First-principles data

ScGeTe (space group P4/nmm); r2SCAN (remark: metallic, and in good metals electrons carry most of the heat); electronic contribution to the thermal conductivity (WF law, PBEsol, 300 K) 28 W m⁻¹ K⁻¹; K/G 1.59; longitudinal wave speed cL 4.47 km/s; shear wave velocity 2.62 km/s; average elastic wave velocity vm 2.90 km/s; characteristic Debye temperature Θ 307 K; amorphous limit of the lattice thermal conductivity 0.68 W m⁻¹ K⁻¹
Y3RhAu2In3 (space group P-62m); r2SCAN (remark: metallic, and in good metals electrons carry most of the heat); electronic contribution to the thermal conductivity (WF law, PBEsol with SOC, 300 K) 13 W m⁻¹ K⁻¹; K/G 2.37; longitudinal wave speed cL 4.07 km/s; shear wave velocity 2.11 km/s; average elastic wave velocity vm 2.37 km/s; characteristic Debye temperature Θ 251 K; amorphous limit of the lattice thermal conductivity 0.58 W m⁻¹ K⁻¹
ZrAuAl2 (space group P4/mmm); r2SCAN (remark: metallic, and in good metals electrons carry most of the heat); electronic thermal conductivity κe at 300 K estimated using the Wiedemann-Franz law 47 W m⁻¹ K⁻¹; K/G 1.85; longitudinal wave speed cL 5.19 km/s; shear wave velocity 2.91 km/s; average elastic wave velocity vm 3.24 km/s; characteristic Debye temperature Θ 372 K; amorphous limit of the lattice thermal conductivity 0.91 W m⁻¹ K⁻¹
BaSi6 (space group Cmcm); r2SCAN (remark: metallic, and in good metals electrons carry most of the heat); electronic thermal conductivity κe at 300 K estimated using the Wiedemann-Franz law 23 W m⁻¹ K⁻¹; K/G 1.72; longitudinal wave speed cL 6.22 km/s; shear wave velocity 3.56 km/s; average elastic wave velocity vm 3.96 km/s; characteristic Debye temperature Θ 434 K; amorphous limit of the lattice thermal conductivity 1.0 W m⁻¹ K⁻¹
ZrVW (space group Imma); r2SCAN (remark: metallic, and in good metals electrons carry most of the heat); electronic thermal conductivity κe at 300 K estimated using the Wiedemann-Franz law 21 W m⁻¹ K⁻¹; K/G 3.56; longitudinal wave speed cL 4.84 km/s; shear wave velocity 2.19 km/s; average elastic wave velocity vm 2.47 km/s; characteristic Debye temperature Θ 283 K; amorphous limit of the lattice thermal conductivity 0.76 W m⁻¹ K⁻¹
Pd2TiIn (space group P4/mmm); r2SCAN (remark: metallic, and in good metals electrons carry most of the heat); electronic contribution to the thermal conductivity (WF law, PBEsol, 300 K) 17 W m⁻¹ K⁻¹; K/G 3.35; longitudinal wave speed cL 4.61 km/s; shear wave velocity 2.13 km/s; average elastic wave velocity vm 2.40 km/s; characteristic Debye temperature Θ 279 K; amorphous limit of the lattice thermal conductivity 0.76 W m⁻¹ K⁻¹
Sc3MgRu2 (space group P4/mmm); r2SCAN (remark: metallic, and in good metals electrons carry most of the heat); electronic thermal conductivity κe at 300 K estimated using the Wiedemann-Franz law 60 W m⁻¹ K⁻¹; K/G 1.97; longitudinal wave speed cL 5.20 km/s; shear wave velocity 2.86 km/s; average elastic wave velocity vm 3.19 km/s; characteristic Debye temperature Θ 357 K; amorphous limit of the lattice thermal conductivity 0.86 W m⁻¹ K⁻¹
Ti6AuAs2 (space group P-62m); r2SCAN (remark: metallic, and in good metals electrons carry most of the heat); electronic thermal conductivity κe at 300 K estimated using the Wiedemann-Franz law 15 W m⁻¹ K⁻¹; K/G 1.96; longitudinal wave speed cL 5.88 km/s; shear wave velocity 3.24 km/s; average elastic wave velocity vm 3.61 km/s; characteristic Debye temperature Θ 422 K; amorphous limit of the lattice thermal conductivity 1.1 W m⁻¹ K⁻¹
ZrTaAl4 (space group F-43m); r2SCAN (remark: metallic, and in good metals electrons carry most of the heat); electronic contribution to the thermal conductivity (WF law, PBEsol, 300 K) 34 W m⁻¹ K⁻¹; K/G 1.40; longitudinal wave speed cL 6.55 km/s; shear wave velocity 3.96 km/s; average elastic wave velocity vm 4.38 km/s; characteristic Debye temperature Θ 512 K; amorphous limit of the lattice thermal conductivity 1.2 W m⁻¹ K⁻¹
Sc2WC2 (space group C2/c); r2SCAN (remark: metallic, and in good metals electrons carry most of the heat); electronic thermal conductivity κe at 300 K estimated using the Wiedemann-Franz law 22 W m⁻¹ K⁻¹; K/G 1.40; longitudinal wave speed cL 6.62 km/s; shear wave velocity 4.00 km/s; average elastic wave velocity vm 4.43 km/s; characteristic Debye temperature Θ 547 K; amorphous limit of the lattice thermal conductivity 1.4 W m⁻¹ K⁻¹
LaRuGe (space group P4/nmm); r2SCAN (remark: metallic, and in good metals electrons carry most of the heat); electronic thermal conductivity κe at 300 K estimated using the Wiedemann-Franz law 11 W m⁻¹ K⁻¹; K/G 2.00; longitudinal wave speed cL 3.96 km/s; shear wave velocity 2.17 km/s; average elastic wave velocity vm 2.42 km/s; characteristic Debye temperature Θ 256 K; amorphous limit of the lattice thermal conductivity 0.59 W m⁻¹ K⁻¹
CaMgRh2Ge2 (space group P-3m1); r2SCAN (remark: metallic, and in good metals electrons carry most of the heat); electronic thermal conductivity κe at 300 K estimated using the Wiedemann-Franz law 36 W m⁻¹ K⁻¹; K/G 1.85; longitudinal wave speed cL 4.80 km/s; shear wave velocity 2.69 km/s; average elastic wave velocity vm 3.00 km/s; characteristic Debye temperature Θ 339 K; amorphous limit of the lattice thermal conductivity 0.82 W m⁻¹ K⁻¹
CaCu2Si2 (space group I4/mmm); r2SCAN (remark: metallic, and in good metals electrons carry most of the heat); electronic thermal conductivity κe at 300 K estimated using the Wiedemann-Franz law 86 W m⁻¹ K⁻¹; K/G 1.66; longitudinal wave speed cL 6.27 km/s; shear wave velocity 3.63 km/s; average elastic wave velocity vm 4.03 km/s; characteristic Debye temperature Θ 475 K; amorphous limit of the lattice thermal conductivity 1.2 W m⁻¹ K⁻¹
LaCoAl (space group C2/m); r2SCAN (remark: metallic, and in good metals electrons carry most of the heat); electronic thermal conductivity κe at 300 K estimated using the Wiedemann-Franz law 10 W m⁻¹ K⁻¹; K/G 1.82; longitudinal wave speed cL 4.07 km/s; shear wave velocity 2.29 km/s; average elastic wave velocity vm 2.55 km/s; characteristic Debye temperature Θ 279 K; amorphous limit of the lattice thermal conductivity 0.65 W m⁻¹ K⁻¹
Ti4SnPN2 (space group P-6m2); r2SCAN (remark: metallic, and in good metals electrons carry most of the heat); electronic thermal conductivity κe at 300 K estimated using the Wiedemann-Franz law 23 W m⁻¹ K⁻¹; K/G 1.74; longitudinal wave speed cL 7.30 km/s; shear wave velocity 4.16 km/s; average elastic wave velocity vm 4.63 km/s; characteristic Debye temperature Θ 582 K; amorphous limit of the lattice thermal conductivity 1.6 W m⁻¹ K⁻¹
Sc2SbS (space group R3m); r2SCAN (remark: metallic, and in good metals electrons carry most of the heat); electronic thermal conductivity κe at 300 K estimated using the Wiedemann-Franz law 8.0 W m⁻¹ K⁻¹; K/G 1.62; longitudinal wave speed cL 5.57 km/s; shear wave velocity 3.24 km/s; average elastic wave velocity vm 3.60 km/s; characteristic Debye temperature Θ 386 K; amorphous limit of the lattice thermal conductivity 0.87 W m⁻¹ K⁻¹
GdNiAl (space group P-62m); r2SCAN (remark: metallic, and in good metals electrons carry most of the heat); electronic contribution to the thermal conductivity (WF law, PBEsol, 300 K) 15 W m⁻¹ K⁻¹; K/G 2.44; longitudinal wave speed cL 4.45 km/s; shear wave velocity 2.29 km/s; average elastic wave velocity vm 2.56 km/s; characteristic Debye temperature Θ 289 K; amorphous limit of the lattice thermal conductivity 0.72 W m⁻¹ K⁻¹
YCo2Ge2 (space group I4/mmm); r2SCAN (remark: metallic, and in good metals electrons carry most of the heat); electronic thermal conductivity κe at 300 K estimated using the Wiedemann-Franz law 48 W m⁻¹ K⁻¹; K/G 1.67; longitudinal wave speed cL 5.47 km/s; shear wave velocity 3.16 km/s; average elastic wave velocity vm 3.50 km/s; characteristic Debye temperature Θ 416 K; amorphous limit of the lattice thermal conductivity 1.0 W m⁻¹ K⁻¹; vs measured: Debye temperature 400 K (single crystal, calorimetric, relaxation calorimetry)
TiCu3Zn4 (space group P4/mmm); r2SCAN (remark: metallic, and in good metals electrons carry most of the heat); electronic contribution to the thermal conductivity (WF law, PBEsol, 300 K) 33 W m⁻¹ K⁻¹; K/G 2.40; longitudinal wave speed cL 4.95 km/s; shear wave velocity 2.56 km/s; average elastic wave velocity vm 2.87 km/s; characteristic Debye temperature Θ 361 K; amorphous limit of the lattice thermal conductivity 1.0 W m⁻¹ K⁻¹
LaAl3Si (space group I4mm); r2SCAN (remark: metallic, and in good metals electrons carry most of the heat); electronic thermal conductivity κe at 300 K estimated using the Wiedemann-Franz law 30 W m⁻¹ K⁻¹; K/G 2.41; longitudinal wave speed cL 5.50 km/s; shear wave velocity 2.84 km/s; average elastic wave velocity vm 3.18 km/s; characteristic Debye temperature Θ 348 K; amorphous limit of the lattice thermal conductivity 0.84 W m⁻¹ K⁻¹
TaV2C2 (space group R-3m); r2SCAN (remark: metallic, and in good metals electrons carry most of the heat); electronic thermal conductivity κe at 300 K estimated using the Wiedemann-Franz law 42 W m⁻¹ K⁻¹; K/G 1.85; longitudinal wave speed cL 6.87 km/s; shear wave velocity 3.85 km/s; average elastic wave velocity vm 4.28 km/s; characteristic Debye temperature Θ 572 K; amorphous limit of the lattice thermal conductivity 1.6 W m⁻¹ K⁻¹
TiIr2Cu (space group P4/mmm); r2SCAN (remark: metallic, and in good metals electrons carry most of the heat); electronic thermal conductivity κe at 300 K estimated using the Wiedemann-Franz law 27 W m⁻¹ K⁻¹; K/G 2.28; longitudinal wave speed cL 5.24 km/s; shear wave velocity 2.76 km/s; average elastic wave velocity vm 3.08 km/s; characteristic Debye temperature Θ 383 K; amorphous limit of the lattice thermal conductivity 1.0 W m⁻¹ K⁻¹
SrMg2PtSi (space group I4mm); r2SCAN (remark: metallic, and in good metals electrons carry most of the heat); electronic thermal conductivity κe at 300 K estimated using the Wiedemann-Franz law 55 W m⁻¹ K⁻¹; K/G 2.04; longitudinal wave speed cL 4.45 km/s; shear wave velocity 2.43 km/s; average elastic wave velocity vm 2.71 km/s; characteristic Debye temperature Θ 287 K; amorphous limit of the lattice thermal conductivity 0.66 W m⁻¹ K⁻¹
L10 PdPt (space group P4/mmm); r2SCAN (remark: metallic, and in good metals electrons carry most of the heat); electronic thermal conductivity κe at 300 K estimated using the Wiedemann-Franz law 77 W m⁻¹ K⁻¹; K/G 3.60; longitudinal wave speed cL 4.29 km/s; shear wave velocity 1.93 km/s; average elastic wave velocity vm 2.18 km/s; characteristic Debye temperature Θ 262 K; amorphous limit of the lattice thermal conductivity 0.74 W m⁻¹ K⁻¹